DFT results

Calculations on EuK₂SiSe₅ (P2₁/c) with rVV10 yield a formation energy from the elements of -1.10 eV/atom. With PBE0, we obtain for In₂HgTe₄ (I-42m) a formation energy from the elements of -0.44 eV/atom. With B3LYP, we obtain for LiNiPO4 (Pnma) a formation energy from the elements of -2.25 eV/atom. Experimentally, ErCl3 (C2/m) has a formation enthalpy of -959.5 kJ/mol. With rev-vdW-DF2, we obtain for erbium(III) chloride (ErCl₃) (C2/m) a formation energy from the elements of -2.46 eV/atom. Calculations on pentasilver orthoperiodate (Ag₅IO₆) (R-3c) with r2SCAN+D3 yield a formation energy from the elements of -0.28 eV/atom. Measurements on CaV2O6 (C2/m) find a formation enthalpy of -2330 kJ/mol (298 K). With r2SCAN+D4, we obtain for CaV2O6 (C2/m) a formation energy from the elements of -2.85 eV/atom. With HSE06+D3, we obtain for Al₂Li₃ (R-3m) a formation energy from the elements of -0.24 eV/atom. Calculations on alpha-silver gallate (R-3m) with rVV10 yield a formation energy from the elements of -1.35 eV/atom. Calculations on EuKSiS₄ (P2₁) with BLYP yield a formation energy from the elements of -1.34 eV/atom. Measurements on Li2CO3 (C2/c) find a formation enthalpy of -1215.9 kJ/mol (298 K). With PBE0, we obtain for zabuyelite (dilithium carbonate) (C2/c) a formation energy from the elements of -1.98 eV/atom. When NbF5 (C2/m) is measured, the formation enthalpy is -1810 kJ/mol (298 K). With rev-vdW-DF2, we obtain for niobium(V) fluoride (NbF₅) (C2/m) a formation energy from the elements of -3.18 eV/atom. Experimentally, Tl6SI4 (P4/mnc) has a formation enthalpy of -595 kJ/mol (at 298 K, by electromotive force measurements). Calculations on Tl₆SI₄ (P4/mnc) with MS2 yield a formation energy from the elements of -0.51 eV/atom. With SCAN, we obtain for CuBa₂TeO₆ (C2/m) a formation energy from the elements of -2.04 eV/atom. With GGA-PBEsol, we obtain for ThSi2-type barium digermanide a formation energy from the elements of -0.56 eV/atom. Experimentally, CdF2 (Fm-3m) has a formation enthalpy of -700 kJ/mol (298 K, thermochemical tables). With GGA-PBEsol, we obtain for fluorite CdF2 (Fm-3m) a formation energy from the elements of -2.17 eV/atom. Calculations on sulvanite-type copper niobium selenide with vdW-DF2 yield a formation energy from the elements of -0.53 eV/atom.